First-principles data

With PBE+D3(BJ), we obtain for monoclinic Al2 B3 Ga1 N6 (Cm) (+1.5% axial strain in the [010] direction) a cell length a of 11.00 angstrom, a lattice constant b of 2.747 angstrom, a c-axis lattice parameter of 8.461 angstrom, a mass per unit volume of 3.694 g/cm^3, a mean NN distance of 1.616 angstrom and a shortest B–neighbor distance in the first coordination shell of 1.446 angstrom.
Calculations on trigonal ordered LuIn0.5Ga0.5O3 (P-3m1) with PBEsol yield a hole conductivity effective mass (directional harmonic mean) of 0.557 m_e.
With PET-OMat-S (machine-learned potential), we obtain for YCo3B2 (P6/mmm) (+1% biaxial strain in the (0001) plane) an average volume per atom of 11 Å^3/atom. When unstrained YCo3B2 (P6/mmm) is measured, the volume is 11.11 Å³/atom (diffraction).
Calculations on tetragonal B3 Cr5 (I4/mcm) (-1.2% axial strain in the [001] direction) with PET-OMAD-S (machine-learned potential) yield an average volume per atom of 9 Å^3/atom. When unstrained B3 Cr5 (I4/mcm) is measured, the volume is 9.91 Å³/atom (diffraction).
With PET-OMAD-S (machine-learned potential), we obtain for GeSi4C5 (R3m) an enthalpy of formation of -0.1 eV atom⁻¹.
Calculations on orthorhombic ordered CuIn0.5Al0.5O2 (Imm2) (biaxially strained by +1% in the (100) plane) with PBE yield an average volume per atom of 12 Å^3/atom.
Calculations on orthorhombic ordered Sn0.5Ge0.5 (I2_12_12_1) (biaxially strained by -0.8% in the (001) plane) with PET-OMat-S (machine-learned potential) yield an average volume per atom of 30 Å^3/atom.
Calculations on tetragonal Au3 Ni5 (I4/mmm) with PBE yield a near-Fermi-level density of states (DOS, window half-width ≈ 0.2 eV) of 1.492 states/eV per atom, a degree of spin polarisation around E_F of -73.71 % and a highest spin magnetic moment among all atomic sites of 0.572 μ_B.